First-principles data

Task: estimate the PET-MAD-S 1.6 (machine-learned potential) result for Ti₄TaC₅ (space group R3̄m) (+1.5% equibiaxial strain in (0001), other strain components zero).
Answer: ΔE vs. the undeformed cell 8.253 meV atom⁻¹ and mean biaxial stress (tension positive) 8.285 GPa

Q: What does PBE give for Zn₃Hg₅S₇Se (space group P3m1) (-1.5% (112̄0) biaxial strain)?
A: The calculated bandgap is 0.00 eV.

Q: What does LDA give for N-phase NbNaO₃ (remark: doubtful)?
A: The mean nearest-neighbour distance is 1.979 angstrom.

Task: estimate the PBE result for Nb₂Pb₄O₉ (space group P3̄m1) (P = 4 GPa).
Answer: volume per atom 15.7 Å3/atom

Q: What does LDA give for RuO₄ (space group C2/c) (remark: doubtful)?
A: The hole effective mass mh* harmonically averaged over directions is 1.811 m_e.

Q: What does PBE+U give for GdNaRb₂F₆ (space group I4/m)?
A: The unit cell dimension a is 6.382 angstrom and the lattice constant c is 9.170 angstrom.

Experimentally, Bi2O3 (phase not stated) has a band gap of 2.8 eV (n-type electrode).
Task: estimate the PBE result for Bi₂O₃ (space group P3̄m1) (P = 4.5 GPa).
Answer: calculated bandgap 1.11 eV

Task: estimate the PBE+D3(BJ) result for WSeTe (space group P6̄m2) (-1.5% (0001) biaxial strain).
Answer: hole effective mass mh* harmonically averaged over directions 0.565 m_e, ΔE vs. the undeformed cell 6.447 meV atom⁻¹ and mean biaxial stress (tension positive) -3.190 GPa

Task: estimate the PBE result for a two-dimensional crystal of ordered W₀.₅Mo₀.₅Te₂ (+0.75% in-plane biaxial strain).
Answer: calculated bandgap 0.00 eV

Q: What does HSE06 give for a two-dimensional crystal of HfSSe (remark: doubtful)?
A: The electron affinity (EA) is 4.75 eV.

Q: What does PBEsol give for ordered CdS₀.₅Te₀.₅ (space group P3m1) (+0.75% (0001) biaxial strain) (remark: without LO-TO splitting)?
A: The ω_max(Γ) is 258 cm⁻¹.

Q: What does PBEsol give for Mg2Zn3O5 (space group R3m) (-2.25% biaxial strain in the (11-20) plane)?
A: The volume per atom is 11.6 Å3/atom.

Task: estimate the r2SCAN result for Hf₆C₅ (space group C2/m).
Answer: ΔEf -1.13 eV per atom

Task: estimate the r2SCAN result for Sn₂PbBaO₆ (space group Amm2) (-1.5% (100) biaxial strain).
Answer: volume per atom 13.7 Å3/atom

Task: estimate the r2SCAN result for VPbO₃ (space group P4mm) (+1.5% (001) biaxial strain).
Answer: maximum site-projected spin moment 0.988 μ_B, ΔE vs. the undeformed cell 3.294 meV atom⁻¹ and mean biaxial stress (tension positive) 2.490 GPa

Task: estimate the GLLB-SC result for Al₂InN₃ (space group Cmc2₁) (+1% (001) biaxial strain).
Answer: me* 0.28 m_e

Task: estimate the PBE result for NaLaOS (space group P4/nmm) (fixed LaAgOS cell).
Answer: mean nearest-neighbour distance 2.530 angstrom and mean distance between the sodium site and the 8 closest atoms 2.791 angstrom

Q: What does PBE give for TaCo2 (space group Fd-3m)?
A: The density of states within about 0.2 eV of the Fermi energy is 1.490 states/eV per atom.

Task: estimate the PBEsol result for Fe₂BiAlO₆ (space group R3) (+3% uniaxial deformation along [0001]).
Answer: magnetic moment 0.00 Bohr magnetons per atom

Task: estimate the PET-OMat-S (machine-learned potential) result for a sheet of GaS (+1.2% biaxial strain in its plane) (remark: without LO-TO splitting).
Answer: ω_max(Γ) 336 cm⁻¹

Q: What does PBEsol give for low-temperature monoclinic BiBaO₃ (space group P2₁/c) (remark: doubtful: the gap is so narrow that the bands may be crossed or inverted)?
A: The calculated minimum direct band gap is 0.938 eV.

Q: What does PBE+SOC give for a two-dimensional crystal of ordered Zr₀.₅Ti₀.₅Se₂ (+0.8% in-plane biaxial strain) (remark: doubtful)?
A: The workfunction is 5.33 eV.

Q: What does r2SCAN give for Ba2SbNbTe6 (space group P-3m1) (at 3 GPa)?
A: The volume per atom is 32.9 Å3/atom.

Task: estimate the PBE+D3(BJ) result for Mg2SbBr (space group R3m).
Answer: volume per atom 31.5 Å3/atom

Task: estimate the GFN1-xTB (tight binding) result for Ga₂InAs₃ (space group Imm2) (+1.5% uniaxial deformation along [001]) (remark: without LO-TO splitting).
Answer: ω_max(Γ) 251 cm⁻¹

Q: What does PET-MAD-S 1.6 (machine-learned potential) give for SnTiZr₂S₈ (space group C2/m) (+2.4% equibiaxial strain in (100), other strain components zero)?
A: The ΔE vs. the undeformed cell is 8.196 meV atom⁻¹ and the mean biaxial stress (tension positive) is 2.284 GPa.

Q: What does PBEsol give for CoIrRuTa (space group Pmmm) (+1.6% uniaxial deformation along [100])?
A: The density of states within about 0.2 eV of the Fermi energy is 0.835 states/eV per atom, the average Fermi velocity is 4.013 10⁵ m/s, the ΔE vs. the undeformed cell is 2.519 meV atom⁻¹ and the longitudinal stress in uniaxial tension (+) or compression (−) is 4.070 GPa.

Q: What does RPBE give for GaAlCO (space group R3m)?
A: The lowest Γ-point phonon frequency excluding acoustic modes (imaginary reported as negative) is 140.2 cm⁻¹.

Q: What does rSCAN give for CuAu-ordered In₀.₅Ga₀.₅Sb (space group P4̄m2) (remark: doubtful: it includes the strain energy of another functional's geometry)?
A: The ΔEf is -0.23 eV per atom.

When MnV (Pm-3m) is measured, the volume is 12.19 Å³/atom (diffraction).
Q: What does PBEsol give for MnV (space group Pm3̄m)?
A: The volume per atom is 11.4 Å3/atom.

Q: What does HSE06@PBE give for PtSn₂S₅Se (space group P3m1)?
A: The calculated minimum direct band gap is 2.013 eV.

Task: estimate the PBE result for Ta3NbTi2C6 (space group Pm).
Answer: minimum first-shell distance around Nb 2.197 angstrom and longest Nb–neighbour distance in the first coordination sphere 2.272 angstrom